Computed values

r2SCAN gives MgCdZnS3 [Imm2] a total (electronic + ionic) dielectric constant of 8.0.
r2SCAN+rVV10+SOC predicts that Sn2S3Te [P-3m1] (+0.5% biaxial strain in the (0001) plane) has a volume of 25.9 Å³ per atom.
r2SCAN gives CaMg2Al6C6 [P-31m] a mean κ_lat (T = 300 K) of 13.44 W/(m·K), a lattice thermal conductivity perpendicular to the c axis at 300 K of 15.48 W/(m·K), a κL along the c axis at 300 K of 9.375 W/(m·K) and a lattice thermal conductivity (κxx + κyy + κzz)/3 at 300 K with one isotope per element of 13.65 W/(m·K).
RPA@PBEsol predicts that Co3Rh [Pm-3m] (remark: doubtful: it includes the strain energy of another functional's geometry) has a formation energy of 0.01 eV/atom.
HSE06 predicts that D019 Ti3Sn has a volume of 17.6 Å³ per atom.
SOGGA gives InGa2AlAs4 [Pmm2, no. 25] (+2.4% biaxial strain in the (100) plane) (remark: without LO-TO splitting) a highest Γ-point phonon frequency of 357 cm-1.
r2SCAN+SOC gives Nb3B4 [Immm, no. 71] (-2.4% biaxial strain in the (100) plane, other dimensions held) a N(E) within ~0.2 eV of EF of 0.259 states/eV per atom, a strain energy of 28.00 meV atom⁻¹ and a half-trace of the in-plane stress tensor (compression negative) of -18.95 GPa.
HSEsol gives Bi3Sb2Te [P-3m1] a N(E) within ~0.2 eV of EF of 0.548 states/eV per atom.
r2SCAN gives ScZr4Mg [Cmmm, no. 65] a minimum optical phonon frequency ω_min at the Γ point (imaginary modes negative) of 65.32 cm-1.
PET-MAD-S 1.6+D3(BJ) (machine-learned potential) gives Y2SSe2 [Immm] a minimum optical phonon frequency ω_min at the Γ point (imaginary modes negative) of 93.57 cm-1, a mean κ_lat (T = 300 K) of 7.812 W/(m·K) and a lattice thermal conductivity (κxx + κyy + κzz)/3 at 300 K with one isotope per element of 7.948 W/(m·K).
MS2 gives PbAl2O4 [P6322] a volume of 13.9 Å³ per atom. Experiment gives PbAl2O4 (P1) a volume of 14.14 Å³/atom (diffraction).
AM05 predicts that MgO2 [Pa-3] (+3% uniaxial strain along [001], other dimensions held) has a strain energy of 5.631 meV atom⁻¹ and an applied uniaxial stress (σ > 0 for tension) of 6.654 GPa.
HSE06 predicts that K2Na2TiTe4 [C222, no. 21] (+2% biaxial strain in the (100) plane) has a volume of 43.3 Å³ per atom.
r2SCAN gives BeZn3Se4 [R3m, no. 160] a formation energy of -0.84 eV/atom.
r2SCAN0 gives NaBeP [P-6m2, no. 187] a calculated band gap Eg of 2.17 eV.
r2SCAN+rVV10 predicts that SbSBr [P3m1, no. 156] has a volume of 28.1 Å³ per atom. As measured, SbSBr (Pnma) has a volume of 26.18 Å³/atom (diffraction).